When InAl3Sb4 (space group Pmm2) is calculated with DFT (r2SCAN), the lattice parameter a is 4.432 Å, the cell parameter along the b axis is 8.870 Å, the cell length c is 6.261 Å, the crystal density is 4.607 g/cm³, the mean distance to the closest neighbouring atom is 2.691 Å and the min. Al–1NN distance is 2.667 Å.
When HfTiZn₂ (space group P4/mmm, #123) is calculated with DFT (LDA) (remark: doubtful: it includes the strain energy of another functional's geometry), the excess enthalpy over a mechanical mixture of P4/mmm TiZn and P4/mmm HfZn is 22.84 meV/atom.
When AgB (space group R-3m) is calculated with DFT-PBEsol, the (ρλ)_c is 16.85 10⁻¹⁶ Ω m².
We ran PBEsol+D3(BJ) on Cs₂BaCl₄ (space group I4/mmm, #139) and found that its electron effective mass is 0.44 m0.
When Sc₂CoIn (space group P4/mmm, #123) (-1.5% biaxial strain parallel to (100), zero out-of-plane strain) is calculated with HISS, the lowest optical phonon frequency at Γ (imaginary shown as negative) is 131.9 cm^-1.
When AlCoRhNi (space group Pmmm, #47) is calculated with DFT (r2SCAN), the total magnetic moment per atom is 0.67 μB/atom.
We ran DFT (r2SCAN) on GaIn₃As₂BiSb (space group Cm, #8) and found that its crystal density is 6.008 g/cm³, its mean distance to the closest neighbouring atom is 2.619 Å, its lattice parameter a is 14.71 Å, its cell parameter along the b axis is 4.426 Å, its cell length c is 7.710 Å and its conventional-cell β is 99.95 deg.
We ran optB88-vdW on BaSrBiI (space group R3m, #160) and found that its hole effective mass (harmonic mean over directions) is 0.391 m0, its Hill-averaged shear modulus GH is 13.05 GPa, its E_Hill is 32.77 GPa, its stiffness matrix element C11 is 42.42 GPa and its stiffness matrix element C12 is 13.78 GPa.
When RbAsCl₃F (space group P1, #1) ((001) biaxial strain, ε = -3%) is calculated with r²SCAN0, the computed lowest direct band-gap energy E_dir is 5.828 eV.
When BeCd₂STe₂ (space group I4̄m2, #119) is calculated with DFT (LDA), the lowest optical phonon frequency at Γ (imaginary shown as negative) is 47.82 cm^-1.
We ran PBEsol+D3 on Cs₂TeCl₄IBr (space group I4mm, #107) and found that its formation energy is -1.62 eV/atom.
When In₃BN₂SbP (space group Cm, #8) is calculated with DFT-PBEsol, the V/N is 18.5 Å³ per atom.
We ran DFT (r2SCAN) on TiTa₂Ir (space group P4₂/mmc, #131) and found that its V/N is 16.5 Å³ per atom.
When HgCuSTe (space group R3m, #160) is calculated with DFT (r2SCAN), the computed band-gap energy is 0.00 eV.
We ran DFT (LDA) on Na2YSbS4 (space group P2/m) and found that its V/N is 21.4 Å³ per atom.
We ran DFT (r2SCAN) on Cd₂Zn₂S₃Te (space group R3m, #160) (-3% biaxial strain parallel to (0001), zero out-of-plane strain) and found that its lowest optical phonon frequency at Γ (imaginary shown as negative) is 13.28 cm^-1.
When MoN (space group Pnma, #62) is calculated with PET-MAD-S 1.6 (machine-learned potential), the V/N is 10.1 Å³ per atom. As measured, MoN (P63mc) has a volume of 10.01 Å³/atom (diffraction).
When MgSc₂SiN₄ (space group I4̄2m, #121) is calculated with r²SCAN+D3(BJ) (remark: without LO-TO splitting), the top zone-centre optical mode is 782 cm^-1.
When RhCu₅ (space group R32, #155) is calculated with DFT (r2SCAN), the density of states within about 0.2 eV of the Fermi energy is 0.430 states/eV per atom, the polarization-averaged intraband plasma energy is 4.865 eV, the free-carrier plasma energy in the ab plane is 5.007 eV, the c-axis Drude plasma frequency is 4.570 eV, the direction-averaged ρλ is 10.80 10⁻¹⁶ Ω m² and the ρ0λ within the basal plane is 10.52 10⁻¹⁶ Ω m².
We ran hybrid DFT (HSE06) on Ga₂Al₂N₃As (space group Cmm2, #35) (at the lattice parameters of Ga₂Al₂N₃P) and found that its computed lowest direct band-gap energy E_dir is 0.375 eV.
When BiCuO₄ (space group Cmmm, #65) ((001) biaxial strain, ε = +0.5%) is calculated with PET-OMat-S (machine-learned potential), the V/N is 12.4 Å³ per atom.
When Mg3HgS2SeTe (space group Cm) is calculated with MACE-MPA-0 (machine-learned potential), the bulk modulus B is 43 GPa.
When Ca₃AlN (space group Pm3̄m, #221) is calculated with SevenNet-l3i5 (machine-learned potential), the lowest optical phonon frequency at Γ (imaginary shown as negative) is 132.4 cm^-1.
When Sc2S3 (space group R-3c) (+0.8% biaxial strain in the (11-20) plane) is calculated with RS-DDH, the computed lowest direct band-gap energy E_dir is 2.772 eV. Experimentally, unstrained Sc2S3 (Fddd) has a band gap of 2.8 eV.
We ran DFT (r2SCAN) on SrCaSc₄O₈ (space group F4̄3m, #216) (+2.25% biaxial strain parallel to (110), zero out-of-plane strain) and found that its E_strain is 13.42 meV/atom and its average in-plane stress (tensile positive) is 6.656 GPa.
We ran r²SCAN+rVV10 on GeSc₂Te₄ (space group R3̄m, #166) ((0001) biaxial strain, ε = +0.5%) and found that its E_strain is 0.410 meV/atom and its average in-plane stress (tensile positive) is 0.444 GPa.
When Y₃ScO (space group Pm3̄m, #221) is calculated with DFT (r2SCAN), the λ is 0.841 and the electronic mean free path ℓ at 300 K is 1.666 nm.
We ran DFT (r2SCAN) on Ca₂Ag₅AuGa₄ (space group Immm, #71) and found that its formation energy is -0.30 eV/atom.
When HfTiSi (space group Ima2, #46) is calculated with DFT-PBEsol (remark: without LO-TO splitting), the top zone-centre optical mode is 401 cm^-1.
We ran hybrid DFT (HSE06) on Ba₂AgO₂Br (space group R3̄m, #166) and found that its computed band-gap energy is 4.02 eV.
We ran TASK on cubic CdF₂ (ε_[111] = -0.75%, uniaxial) and found that its computed band-gap energy is 5.41 eV. Experiment gives unstrained CdF2 (cubic fluorite, Fm-3m) a band gap of 8.0 eV.
When SiO2 (space group C2221) (at 6 GPa) is calculated with TASK, the computed lowest direct band-gap energy E_dir is 8.838 eV. Measurements on SiO2 (P42/mnm) at ambient pressure find an optical gap of 8.75 eV (single crystal, 290 K, optical absorption threshold).